[r²SCAN] (100)-oriented Au2 Ga2 Y1 surface in I4/mmm, film thickness 7.9 Å: work function = 4.20 eV
[PBEsol] (11-20)-oriented Au1 Sn1 U1 surface in P6_3/mmc, film thickness 10.0 Å: work function = 3.94 eV
[HSE06] (10-10)-oriented Ag1 Au3 Pd3 surface in P6_3/m, film thickness 12.9 Å: work function = 5.01 eV
[MS-B86bl] Pd1 Se2 Zr6, (10-10) surface slab, film thickness ~13 Å, plane indexed on the ordered lattice: work function = 3.44 eV
[PBEsol] (111)-oriented Ir1 Rh3 surface in Pm-3m, film thickness 8.8 Å: work function = 5.39 eV
[PBEsol] (311)-oriented L12 FePd3 surface, film thickness 6.9 Å: work function = 4.86 eV
[HLE17] Mg3PdGa2Al3 in P-62m, (10-10) surface, 11.9 Å film: work function = 4.48 eV
[HSE06] (11-20)-oriented Al1 Co1 Ni1 Pt1 surface in R3m, film thickness 8.1 Å (remark: doubtful): work function = 4.32 eV
[BLYP] (100)-oriented B1 Cr1 W1 surface in Immm, film thickness 9.1 Å: work function = 3.87 eV
[HISS] (100)-oriented Cu3 Sb1 Te4 surface in I-42m, film thickness 6.0 Å (remark: doubtful): work function = 5.51 eV
[HSE12s] (11-20)-oriented C1 Nb2 Sb1 surface in R-3m, film thickness 8.2 Å: work function = 4.06 eV
[HSE06+D3(BJ)] TiTe2 in P63mc, sheet, 4 layers (remark: doubtful: the result may have an error that comes from the set-up or the analysis): work function = 4.80 eV [experimental value: TiTe2 (1T-CdI2 type, P-3m1): work function = 5.5 eV ((001) face, very-low-energy electron diffraction)]
[WC] (100)-oriented Fe1 La1 Mn1 Si2 surface in I-4m2, film thickness 7.9 Å: work function = 3.90 eV
[HSE06] Au4 Cu1 Ga1, (010) surface slab, ~11 Å thick ({001} of the parent tetragonal lattice), outermost Au replaced by Ag (remark: doubtful): work function = 4.23 eV
[r²SCAN] Nb3WMo2 in Imma, (001) surface, 6.8 Å film: work function = 4.66 eV
[r²SCAN] Sc2Cu2Bi in P4/mbm, (101) surface, 8.4 Å film: work function = 3.29 eV
[HISS] Cu2Sn3 in R-3c, (0001) surface, 7.9 Å film: work function = 3.92 eV
[LDA] Nb1 S1 Se3 W1 in Pmn2_1, free-standing 2D crystal, 4 monolayers (remark: doubtful): work function = 5.80 eV
[r²SCAN] Au3In3Sn2, (110) film, about 10 Å thick ({110} on the underlying tetragonal axes), with Sb for the outermost In: work function = 4.54 eV
[PBEsol] (110)-oriented Rh1 Sn1 Te1 surface in P2_1/c, film thickness 8.8 Å: work function = 4.70 eV
[LDA] CaY2O2 in I4/mmm, (100) surface, 3.9 Å film: work function = 2.84 eV
[HSE06] CaY4Pt5 in P4/mmm, (101) surface, 13.5 Å film: work function = 3.61 eV
[PBEsol] (010)-oriented Co1 Hf1 Si1 surface in Pnma, film thickness 3.8 Å: work function = 4.27 eV
[HSE03] HfZrSn in P4/nmm, (001) surface, 7.9 Å film: work function = 3.69 eV